First-principles data

r2SCAN predicts that ZrGeO4 (Cmmm) (+3% biaxial strain in the (001) plane) has a cell parameter a of 6.719 Å, a lattice parameter b of 6.878 Å, a lattice constant c of 3.008 Å, a calculated density of 5.443 g/cm^3, a mean nearest-neighbour distance of 1.967 Å and a shortest Zr–neighbor distance in the first coordination shell of 2.065 Å. HSE06 predicts that trigonal Mg$_{2}$K$_{2}$Si$_{2}$O$_{7}$ (P$\bar{3}$1m) (at p = 4.5 GPa) has a cell parameter a of 5.027 Å, a lattice constant c of 6.524 Å, a calculated density of 3.430 g/cm^3, a mean nearest-neighbour distance of 1.865 Å, a shortest K–neighbor distance in the first coordination shell of 2.707 Å and a longest K–X distance (X = first-shell neighbor) of 3.355 Å. r2SCAN gives stannite-type HgCu$_{2}$SiTe$_{4}$ ((110) plane strained biaxially by +1%) a cell parameter a of 6.160 Å, a lattice constant c of 11.96 Å, a calculated density of 6.339 g/cm^3, a mean nearest-neighbour distance of 2.604 Å, a shortest Hg–neighbor distance in the first coordination shell of 2.853 Å and a longest Hg–X distance (X = first-shell neighbor) of 2.868 Å. Measurements on unstrained HgCu2SiTe4 (stannite, I-42m) find a density of 6.551 g/cm³ (300 K, X-ray). Measurements on unstrained HgCu2SiTe4 (tetragonal, I-42m) find a = 6.095 Å. r2SCAN gives monoclinic ordered Sr$_{0.25}$Ca$_{0.75}$Ge (Cm) (uniaxial strain ∥ [100]: -2%) a cell parameter a of 9.058 Å, a lattice parameter b of 8.137 Å, a lattice constant c of 5.964 Å, a calculated density of 4.070 g/cm^3, a mean nearest-neighbour distance of 2.852 Å and a shortest Ge–neighbor distance in the first coordination shell of 2.585 Å. r2SCAN gives Sn3Ge2Si3 (P3m1) a cell parameter a of 4.147 Å, a lattice constant c of 13.94 Å, a calculated density of 4.682 g/cm^3 and a mean nearest-neighbour distance of 2.513 Å. r2SCAN gives rhombohedral ordered Mg$_{0.4}$Zn$_{0.6}$S$_{0.2}$Te$_{0.8}$ (R3m) a cell parameter a of 4.310 Å, a lattice constant c of 52.83 Å, a calculated density of 4.615 g/cm^3 and a mean nearest-neighbour distance of 2.597 Å. r2SCAN predicts that tetragonal NiCoZrSi$_{2}$ (I$\bar{4}$m2) has a cell parameter a of 3.760 Å, a lattice constant c of 9.590 Å, a calculated density of 6.491 g/cm^3, a mean nearest-neighbour distance of 2.377 Å, a shortest Ni–neighbor distance in the first coordination shell of 2.244 Å and a longest Ni–X distance (X = first-shell neighbor) of 2.244 Å. r2SCAN predicts that rhombohedral SnPbSSe (R3m) has a cell parameter a of 4.241 Å and a calculated density of 6.727 g/cm^3. r2SCAN predicts that orthorhombic AgCu$_{3}$Nb$_{6}$ (Amm2) ((010) plane strained biaxially by -2.25%) has a cell parameter a of 4.584 Å, a lattice parameter b of 4.780 Å, a lattice constant c of 14.38 Å, a calculated density of 9.021 g/cm^3, a mean nearest-neighbour distance of 2.674 Å and a shortest Ag–neighbor distance in the first coordination shell of 2.605 Å. r2SCAN predicts that trigonal PbGeTeO$_{6}$ (P312) has a cell parameter a of 5.102 Å, a lattice constant c of 5.481 Å, a calculated density of 6.767 g/cm^3 and a mean nearest-neighbour distance of 1.982 Å. When it is measured, a = 5.088, c = 5.448 Å (trigonal layered, ordered Ge/Te octahedra, powder X-ray diffraction). PBEsol predicts that AgTaO3 (R-3c) has a cell parameter a of 5.478 Å, a lattice constant c of 13.82 Å, a calculated density of 9.344 g/cm^3 and a mean nearest-neighbour distance of 2.066 Å. Experimentally, AgTaO3 (perovskite type) has a density of 9.244 g/cm³ (X-ray cell volume). r2SCAN gives orthorhombic Al$_{5}$InAs$_{6}$ (C222) a cell parameter a of 5.746 Å, a lattice parameter b of 17.23 Å, a lattice constant c of 5.746 Å, a calculated density of 4.082 g/cm^3 and a mean nearest-neighbour distance of 2.473 Å. HSE06 gives monoclinic AuLiP$_{2}$ (C2/m) a cell parameter a of 9.234 Å, a lattice parameter b of 3.248 Å, a lattice constant c of 5.737 Å, a calculated density of 5.728 g/cm^3, a mean nearest-neighbour distance of 2.353 Å and a ∠(a, c) of the conventional cell of 116.4 deg. HSE06 predicts that tetragonal sodium tetrafluoroaurate (I4/mcm) has a cell parameter a of 5.717 Å, a lattice constant c of 10.57 Å, a calculated density of 5.692 g/cm^3 and a mean nearest-neighbour distance of 2.018 Å. In the lab, NaAuF4 (I4/mcm) shows a = 5.64, c = 10.49 Å (powder diffraction) and a density of 5.88 g/cm³ (KBrF4 type, powder, X-ray density). r2SCAN predicts that Sn2GePb5 (Cmm2) (+2% biaxial strain in the (001) plane) has a cell parameter a of 9.603 Å, a lattice parameter b of 9.695 Å, a lattice constant c of 6.569 Å, a calculated density of 7.309 g/cm^3, a mean nearest-neighbour distance of 2.834 Å and a shortest Ge–neighbor distance in the first coordination shell of 2.740 Å. r2SCAN gives ReAl5 (Amm2) a cell parameter a of 4.597 Å, a lattice parameter b of 8.167 Å, a lattice constant c of 4.716 Å, a calculated density of 6.024 g/cm^3, a mean nearest-neighbour distance of 2.657 Å and a mean bond length at the Re site for 12-fold coordination of 2.733 Å. PBEsol gives hexagonal CuGdO$_{2}$ (P6$_{3}$/mmc) (at p = 3 GPa) a cell parameter a of 3.554 Å, a lattice constant c of 11.21 Å, a calculated density of 6.849 g/cm^3, a mean nearest-neighbour distance of 1.911 Å, a shortest Cu–neighbor distance in the first coordination shell of 1.785 Å and a longest Cu–X distance (X = first-shell neighbor) of 1.785 Å. r2SCAN predicts that LaPdAuAg (R3m) has a cell parameter a of 4.651 Å, a lattice constant c of 14.29 Å, a calculated density of 10.24 g/cm^3 and a mean nearest-neighbour distance of 2.831 Å. r2SCAN gives rhombohedral BiAuS$_{2}$ (R$\bar{3}$m) ((0001) plane strained biaxially by +1.5%) a cell parameter a of 4.282 Å, a lattice constant c of 22.03 Å, a calculated density of 6.693 g/cm^3, a mean nearest-neighbour distance of 2.413 Å, a shortest Bi–neighbor distance in the first coordination shell of 2.842 Å and a longest Bi–X distance (X = first-shell neighbor) of 2.842 Å. r2SCAN gives BaSr2Ca2O5 (C2/m) a cell parameter a of 12.06 Å, a lattice parameter b of 3.574 Å, a lattice constant c of 8.840 Å, a calculated density of 4.728 g/cm^3, a mean nearest-neighbour distance of 2.459 Å and a ∠(a, c) of the conventional cell of 119.4 deg. r2SCAN gives trigonal Al$_{2}$GaP$_{3}$ (P3m1) ((0001) plane strained biaxially by -3.6%) a cell parameter a of 3.726 Å, a lattice constant c of 9.638 Å, a calculated density of 3.104 g/cm^3, a mean nearest-neighbour distance of 2.315 Å, a shortest Al–neighbor distance in the first coordination shell of 2.314 Å and a longest Al–X distance (X = first-shell neighbor) of 2.363 Å. r2SCAN predicts that orthorhombic NbTaCN (Pmn2$_{1}$) has a cell parameter a of 3.023 Å, a lattice parameter b of 5.488 Å, a lattice constant c of 5.239 Å, a calculated density of 11.46 g/cm^3 and a mean nearest-neighbour distance of 2.197 Å. PBEsol gives chalcopyrite cadmium germanium arsenide a cell parameter a of 5.942 Å, a lattice constant c of 11.31 Å, a calculated density of 5.569 g/cm^3 and a mean nearest-neighbour distance of 2.491 Å. As measured, it has a = 5.943, c = 11.217 Å (tetragonal) and a density of 5.6 g/cm³ (crystalline state). HSE06+D3 predicts that hexagonal ordered GaTe$_{0.5}$S$_{0.5}$ (P6$_{3}$mc) ((0001) plane strained biaxially by +1.6%) has a cell parameter a of 3.906 Å, a lattice constant c of 16.57 Å, a calculated density of 4.538 g/cm^3, a mean nearest-neighbour distance of 2.485 Å, a shortest Te–neighbor distance in the first coordination shell of 2.615 Å and a longest Te–X distance (X = first-shell neighbor) of 2.615 Å. r²SCAN+D3(BJ) gives hexagonal titanium ditelluride (P6$_{3}$mc) a cell parameter a of 3.762 Å, a lattice constant c of 13.47 Å, a calculated density of 6.097 g/cm^3, a mean nearest-neighbour distance of 2.761 Å, a shortest Te–neighbor distance in the first coordination shell of 2.758 Å and a longest Te–X distance (X = first-shell neighbor) of 2.766 Å. Measurements on TiTe2 (P-3m1) find a density of 6.24 g/cm³. r2SCAN gives tetragonal Ni$_{2}$ReTi$_{3}$ (P4/mmm) a cell parameter a of 3.091 Å, a lattice constant c of 8.769 Å, a calculated density of 8.861 g/cm^3, a mean nearest-neighbour distance of 2.612 Å, a shortest Ni–neighbor distance in the first coordination shell of 2.584 Å and a longest Ni–X distance (X = first-shell neighbor) of 3.091 Å. r2SCAN predicts that Rh7Ga (Fm-3m) has a cell parameter a of 7.598 Å, a calculated density of 11.96 g/cm^3, a mean nearest-neighbour distance of 2.686 Å, a shortest Rh–neighbor distance in the first coordination shell of 2.686 Å and a longest Rh–X distance (X = first-shell neighbor) of 2.686 Å. r2SCAN predicts that Y3GaSe2 (C2/m) has a cell parameter a of 7.069 Å, a lattice parameter b of 12.66 Å, a lattice constant c of 4.014 Å, a calculated density of 5.549 g/cm^3, a mean nearest-neighbour distance of 2.897 Å and a mean bond length at the Ga site for 6-fold coordination of 2.892 Å. r2SCAN gives rhombohedral perovskite potassium niobate ((0001) plane strained biaxially by -2%) a cell parameter a of 5.567 Å, a lattice constant c of 7.070 Å, a calculated density of 4.726 g/cm^3, a mean nearest-neighbour distance of 2.067 Å, a shortest O–neighbor distance in the first coordination shell of 1.893 Å and a longest O–X distance (X = first-shell neighbor) of 2.104 Å. As measured, unstrained KNbO3 (Amm2) has a density of 4.59 g/cm³ (298 K). r2SCAN predicts that orthorhombic Al$_{2}$PdY (Cmcm) has a cell parameter a of 4.269 Å, a lattice parameter b of 10.31 Å, a lattice constant c of 6.912 Å, a calculated density of 5.442 g/cm^3 and a mean nearest-neighbour distance of 2.646 Å. r2SCAN gives rhombohedral ordered Sr$_{0.5}$Ca$_{0.5}$BiO$_{3}$ (R3) a cell parameter a of 6.027 Å, a lattice constant c of 14.54 Å, a calculated density of 6.987 g/cm^3, a mean nearest-neighbour distance of 2.185 Å, a shortest Sr–neighbor distance in the first coordination shell of 2.495 Å and a longest Sr–X distance (X = first-shell neighbor) of 2.737 Å. r2SCAN predicts that orthorhombic ZrHf$_{2}$Sc$_{9}$ (Immm) has a cell parameter a of 4.598 Å, a lattice parameter b of 9.041 Å, a lattice constant c of 13.81 Å, a calculated density of 4.932 g/cm^3, a mean nearest-neighbour distance of 3.217 Å and a shortest Hf–neighbor distance in the first coordination shell of 3.221 Å.